Computed values

compound, space group, system, method, remark, result, experiment
orthorhombic Cr₂OTeCl₂, "Pmmn, No. 59", at 1 GPa, HSE12, -, total magnetic moment per atom 1.06 μB per atom, -
tetragonal TiBaO₃, "I4/m, No. 87", -, DFT-PBEsol, -, heat of formation -3.02 eV/atom, TiBaO3 (P4mm): formation enthalpy -1659.8 kJ/mol (298 K)
triclinic H₃Se₂, "P1, No. 1", -, rev-vdW-DF2, -, electron effective mass 0.46 m_0, -
Zn2PbTe4, I-42m, -, DFT-r2SCAN, -, volume per atom 32.6 Å^3/atom, -
orthorhombic Fe₅Mn, "Amm2, No. 38", -, BEEF-vdW, -, total magnetic moment per atom 0.04 μB per atom, -
trigonal MoW₂Se₂Te₄, "P3m1, No. 156", -, HISS, -, theoretical E_g^dir 0.595 eV, -
Ga3Al2P4As, R3m, -, DFT-PBEsol, -, electron effective mass 0.35 m_0, -
orthorhombic ordered Ta₀.₅Nb₀.₅Mo, "Pmmm, No. 47", -2% biaxial strain in the (010) plane, MACE-MPA-0 (machine-learned potential), -, volume per atom 16.5 Å^3/atom, -
monoclinic AuNa₅Cl₄, "C2/m, No. 12", -, DFT-r2SCAN, doubtful, hole effective mass (harmonic mean over directions) 0.985 m_0, -
monoclinic Mo₂NbS₄, "C2/m, No. 12", -, RPA@PBEsol, doubtful: it includes the strain energy of another functional's geometry, heat of formation -0.94 eV/atom, -
WSe2, P-6m2, +1.8% shear strain between [11-20] and [1-100], r²SCAN+rVV10, -, hole effective mass (harmonic mean over directions) 0.919 m_0; elastic strain energy 1.670 meV atom⁻¹; shearing stress 1.391 GPa, "WSe2 (2H (Bernal-stacked) bilayer, P63/mmc): hole mass 0.38 m_e (few layers, 2 layers, scanning SET compressibility)"
rhombohedral ordered Mg₀.₅Hg₀.₂₅Zn₀.₂₅S, "R3m, No. 160", -, vdW-DF-cx, -, hole effective mass (harmonic mean over directions) 0.401 m_0, -
orthorhombic Al₃Cu₂NiZrSc₂, "Amm2, No. 38", +2.25% biaxial strain in the (100) plane, r²SCAN+rVV10, -, volume per atom 16.3 Å^3/atom, -
tetragonal ZnAuAgSiTe₄, "I-4, No. 82", -, AM05, without LO-TO splitting, highest Γ-point phonon frequency 336 1/cm, -
orthorhombic PtMo, "Pmma, No. 51", -1% uniaxial strain along [100], PET-MAD-S 1.6 (machine-learned potential), -, elastic strain energy 2.194 meV atom⁻¹; uniaxial stress σ (positive in tension) -4.675 GPa, -
GaFeTa2O8, Cm, -, DFT-r2SCAN, -, total magnetic moment per atom 0.42 μB per atom, -